| compound | symmetry | theory | formation energy per atom [eV per atom] | observed |
|---|---|---|---|---|
| NbBrCl | F-43m | DFT-r2SCAN | -1.18 | - |
| Ag3Sb | Pmmn | DFT-r2SCAN | 0.05 | formation enthalpy = 0.841 kJ/mol, or 0.00218 eV per atom (extrapolated from 350–500 K, at 298 K, by a solid-state galvanic cell) |